Q: What does GGA-PBEsol give for tetragonal RuNi2Si3 (P4/mmm, no. 123)?
A: The c33 is 342.7 GPa, the c44 is 64.39 GPa, the ν (Hill average) is 0.371, the longitudinal sound velocity vl (polycrystalline) is 6.459 km/s, the polycrystalline transverse sound velocity is 2.928 km/s and the Debye characteristic temperature from elastic data is 435.9 K.

Task: estimate the HSEsol result for alpha-PbO2-type GeO2 (-1.5% isotropic strain within the (001) plane).
Answer: theoretical band gap 4.14 eV
As measured, unstrained GeO2 (rutile, P42/mnm) has a band gap of 4.68 eV (10 K, optical absorption).

Q: What does r2SCAN+D3(BJ) give for trigonal NbMoS3Se (P3m1, no. 156) (+1.5% axial strain in the [11-20] direction)?
A: The cell parameter a is 3.286 Å, the unit cell dimension c is 12.34 Å, the ρ_calc is 5.186 g/cm3, the nearest-neighbor distance averaged over all atoms is 2.453 Å, the shortest Se nearest-neighbour distance is 2.524 Å and the distance from selenium to the furthest atom in its first coordination sphere is 2.539 Å.

Q: What does EAM (force field) give for rhombohedral Ta2W4Mo (R-3m, no. 166)?
A: The lowest optical phonon frequency at Γ (imaginary shown as negative) is 113.4 cm⁻¹.

Task: estimate the PBEsol+D3 result for tilasite (CaMgAsO4F) (remark: doubtful: it includes the strain energy of another functional's geometry).
Answer: formation energy per atom -2.65 eV per atom

Q: What does GGA-PBEsol give for cubic Ti4Pt4SnSi3 (P-43m, no. 215)?
A: The longitudinal sound velocity vl (polycrystalline) is 5.327 km/s, the polycrystalline transverse sound velocity is 2.745 km/s and the Debye characteristic temperature from elastic data is 353.9 K.

Q: What does GGA-PBEsol give for cubic WRu2Zn (Fm-3m, no. 225) (under 10 GPa pressure) (remark: without LO-TO splitting)?
A: The highest Γ-point phonon frequency is 261 cm⁻¹.

Q: What does HSE06 give for monoclinic SrZnSeO5 (C2/c, no. 15)?
A: The theoretical band gap is 2.79 eV.

Q: What does HISS give for BeHg6Te7 (R3m)?
A: The theoretical band gap is 0.52 eV.

Task: estimate the GGA-PBEsol result for FeSi (Pm-3m) (at 9 GPa).
Answer: theoretical band gap 0.00 eV
Experimentally, FeSi (B20 cubic chiral, P213) at ambient pressure has a band gap of 0.06 eV (single crystal, electrical resistivity).

Q: What does HISS give for orthorhombic Cd2ZnSeTe2 (Cmc2_1, no. 36)?
A: The electron effective mass is 0.12 m0.

Task: estimate the MS-PBEl result for orthorhombic SrEuPt2Ge6 (Amm2, no. 38).
Answer: atomic volume 20.3 Å³/atom

Task: estimate the LDA result for CrB-type YSi (Cmcm).
Answer: lowest optical phonon frequency at Γ (imaginary shown as negative) 153.2 cm⁻¹

Q: What does PET-OMat-S (machine-learned potential) give for triclinic Mn3HgTe4 (P1, no. 1) (-3% axial strain in the [010] direction)?
A: The largest normal-mode wavenumber at the simulation cell's Brillouin-zone center is 180.6 cm⁻¹.

Q: What does HSE06+D3(BJ) give for monoclinic NbWS4 (P2/m, no. 10)?
A: The atomic volume is 17.4 Å³/atom.

Q: What does TASK give for hexagonal ordered Sn0.5Si0.5O2 (P6_3, no. 173)?
A: The directionally averaged hole effective mass (harmonic mean) is 3.270 m0.

Q: What does LDA give for orthorhombic Li2SnO3 (Cmmm, no. 65)?
A: The atomic volume is 10.3 Å³/atom.

Q: What does HSE06 give for monoclinic SnZn4Te2Se3 (Cm, no. 8) (remark: doubtful: it includes the strain energy of another functional's geometry)?
A: The formation energy per atom is -0.60 eV per atom.

Q: What does B1WC give for MgCdO2 (R3m) (+3.6% biaxial strain in the (0001) plane, other dimensions held)?
A: The theoretical band gap is 1.95 eV.

Q: What does TM give for cubic LiAg3TiSe4 (P-43m, no. 215)?
A: The formation energy per atom is -0.54 eV per atom.

Q: What does GGA-PBEsol give for monoclinic LaAuTe2 (C2/m, no. 12) (remark: without LO-TO splitting)?
A: The highest Γ-point phonon frequency is 179 cm⁻¹.

Q: What does HSE06 give for D03 Fe3Ge (+2.4% axial strain in the [111] direction)?
A: The D(E) averaged from about 0.2 eV below to about 0.2 eV above EF is 0.430 states/eV per atom, the electron spin polarization in an energy window around EF is -49.20 %, the largest atomic spin magnetic moment is 2.986 μB, the E_strain is -17.40 meV atom⁻¹ and the uniaxial tensile stress (negative in compression) is -2.233 GPa.
Measurements on unstrained Fe3Ge (Pm-3m) find an ordered moment of 2.2 μB (for Fe, by magnetisation measurements).

Task: estimate the GGA-PBEsol result for Cu4Zr2Se3S3 (Cm).
Answer: cell parameter a 18.85 Å, length of lattice vector b 3.755 Å, unit cell dimension c 6.610 Å, ρ_calc 5.515 g/cm3, nearest-neighbor distance averaged over all atoms 2.333 Å and β angle of the conventional unit cell 97.89 deg

Q: What does r2SCAN+D3(BJ) give for MgAg2GeS4 (I-42m)?
A: The atomic volume is 22.0 Å³/atom.

Task: estimate the r²SCAN result for tetragonal Ti3WNi2 (P4/mmm, no. 123).
Answer: D(E) averaged from about 0.2 eV below to about 0.2 eV above EF 1.085 states/eV per atom, ħω_p (directional average) 4.505 eV, free-carrier plasma energy in the ab plane 4.798 eV, c-axis Drude plasma frequency 3.855 eV, product of resistivity and electron mean free path, averaged over directions 8.381 10⁻¹⁶ Ω m² and ρλ perpendicular to the c-axis 7.000 10⁻¹⁶ Ω m²

Task: estimate the SOGGA result for tetragonal RuPd2NiGe2 (P-4m2, no. 115).
Answer: lowest optical phonon frequency at Γ (imaginary shown as negative) 86.13 cm⁻¹

Task: estimate the PET-OMat-S (machine-learned potential) result for KCoO2 (P4/nmm) (+2% biaxial strain in the (001) plane) (remark: not the ground state).
Answer: atomic volume 15.2 Å³/atom
As measured, unstrained KCoO2 (P4/nmm) has a volume of 14.36 Å³/atom (diffraction).

Q: What does r2SCAN+D3(BJ) give for trigonal HfPtSSe3 (P3m1, no. 156) (under 6 GPa pressure)?
A: The D(E) averaged from about 0.2 eV below to about 0.2 eV above EF is 0.118 states/eV per atom.

Q: What does SCAN give for tetragonal K2Na2SeTe (P4mm, no. 99)?
A: The electron effective mass is 0.26 m0.

Q: What does MACE-MPA-0 (machine-learned potential) give for monoclinic Pb2WO5 (C2/c, no. 15)?
A: The atomic volume is 16.0 Å³/atom.

Task: estimate the rSCAN result for cubic Be5Pt (F-43m, no. 216) ([001]–[110] shear strain: +3.38%) (remark: doubtful: so small a gap may close between the k-points).
Answer: theoretical band gap 0.04 eV

Q: What does r2SCAN0 give for Ag2LaYSe4 (P2/m)?
A: The theoretical smallest direct gap is 3.774 eV.